According to derived from diffusion Monte Carlo on cohesion (with LDA's fixed nodes) and from the RPA on formation and cohesion (on r2SCAN's orbitals), BaSr2MgSi2O8 (P-3m1) has a cohesive-energy deficit in the random-phase approximation (RPA) of 0.23 eV atom⁻¹.
At the r2SCAN meta-GGA level, CdNa$_{4}$P$_{2}$ (R$\bar{3}$m) shows an atomic volume of 26.3 Å3/atom.
According to r2SCAN meta-GGA, the (011) surface of Mn8Ge (Fmmm) has a surface formation energy of 1.55 J/m2.
According to r2SCAN meta-GGA, the (001) surface of Ba$_{4}$O$_{10}$Zr$_{3}$ (I4/mmm) has an ionization potential of 4.07 eV.
According to r2SCAN meta-GGA, the (11$\bar{2}$0) surface of SSeZn$_{2}$ (R3m) has an ionization potential of 6.07 eV.
At the r2SCAN meta-GGA level, SrHfP2 (R-3m) shows a crystallographic density D$_{x}$ of 5.99 g/cm³, a decomposition energy ΔE$_{d}$ (compound minus competing phases) of -57 meV atom⁻¹, a crystal binding energy relative to isolated atoms of 5.13 eV atom⁻¹ and an electronic DOS g(E$_{F}$) of 0.09 per eV per atom.
According to r2SCAN meta-GGA, ScTaC (Pmmn) has a crystallographic density D$_{x}$ of 8.53 g/cm³, a decomposition energy ΔE$_{d}$ (compound minus competing phases) of 6 meV atom⁻¹, a crystal binding energy relative to isolated atoms of 7.17 eV atom⁻¹ and an electronic DOS g(E$_{F}$) of 0.30 per eV per atom.
At the r2SCAN meta-GGA level, the (010) surface of Al$_{2}$Fe$_{3}$Si$_{4}$ (Cmcm) (spin polarization neglected) shows a surface formation energy of 1.95 J/m2.
According to r2SCAN+DMFT at 600 K with a fixed double counting, GeMn$_{5}$ (Cmmm) has a magnetic-ion contribution to the states at the poorer edge of the DMFT gap (0 if there is no gap or a wide band sets it) of 0.00 %.
According to r2SCAN+rVV10, Na2S (Pnma) has an atomic volume of 20.8 Å3/atom. Experimentally, Na2S (Fm-3m) has a volume of 23.39 Å³/atom (diffraction).
At the r2SCAN meta-GGA level, Fe5B2 (C2/c) shows a crystallographic density D$_{x}$ of 7.31 g/cm³, a decomposition energy ΔE$_{d}$ (compound minus competing phases) of 63 meV atom⁻¹, a crystal binding energy relative to isolated atoms of 5.25 eV atom⁻¹ and an electronic DOS g(E$_{F}$) of 0.46 per eV per atom.
At the r2SCAN+rVV10 level, Ge$_{5}$Ru$_{3}$Sm$_{2}$ (Ibam) shows an enthalpy of formation of -0.71 eV atom⁻¹.
At the r2SCAN+U level, As$_{2}$CoMgO$_{7}$ (P2$_{1}$/c) shows a crystallographic density D$_{x}$ of 4.29 g/cm³ and a decomposition energy ΔE$_{d}$ (compound minus competing phases) of 4 meV atom⁻¹.
At the r2SCAN+DMFT at 600 K with a fixed double counting, paramagnetic level, AlCo$_{3}$Mn$_{2}$ (Cmmm) shows a paramagnetic DMFT band gap of 0.0 eV, a largest single-axis instantaneous local moment from dynamical mean-field theory of 3.38 μB and a maximum single-axis long-lived local moment of the paramagnetic phase from DMFT of 3.13 μB.
At the r2SCAN+rVV10 level, Ba5Sb2O2 (P4/mmm) shows a magnetization M of 0.00 Bohr magnetons per atom.
At the r2SCAN meta-GGA level, CHf$_{3}$In (Pm$\bar{3}$m) shows an enthalpy of formation of -0.55 eV atom⁻¹.
At the r2SCAN meta-GGA level, the (110) surface of Rb$_{3}$AsS$_{4}$ (rubidium thioarsenate) (I$\bar{4}$3m) shows a surface formation energy of 0.22 J/m2.
At the r2SCAN meta-GGA level, the (010) surface of CaCoSi2 (Cmcm) (no spin) shows a WF of 2.65 eV.
At the r2SCAN+U level, BaCrF$_{7}$Mg (P2$_{1}$/c) shows an enthalpy of formation of -3.68 eV atom⁻¹.
At the AFQMC on the volume (against r2SCAN) level, CaY2Se2S2 (P2/m) shows an AFQMC volume correction of -1.8 %.
At the derived from diffusion Monte Carlo on cohesion (with LDA's fixed nodes) and from the RPA on formation and cohesion (on r2SCAN's orbitals) level, F$_{6}$O$_{2}$PSb (P$\bar{1}$) shows a cohesive-energy deficit in the random-phase approximation (RPA) of 0.28 eV atom⁻¹.
According to r2SCAN+U, CrO$_{8}$VW$_{2}$ (Cmmm) has a crystallographic density D$_{x}$ of 7.67 g/cm³ and a decomposition energy ΔE$_{d}$ (compound minus competing phases) of -1 meV atom⁻¹.
At the GGA-PBEsol level, Al$_{5}$CoMn (Cmcm) shows an atomic volume of 13.7 Å3/atom.
According to PBEsol+DMFT at 600 K with a fixed double counting, paramagnetic, H$_{6}$Ni$_{2}$TiZr (Amm2) has a paramagnetic DMFT band gap of 0.0 eV, a DMFT mass enhancement 1/Z of 1.24, a Sommerfeld constant per formula unit calculated within DMFT of 8.1 mJ/(mol K²), a largest single-axis instantaneous local moment from dynamical mean-field theory of 1.63 μB and a maximum single-axis long-lived local moment of the paramagnetic phase from DMFT of 0.10 μB.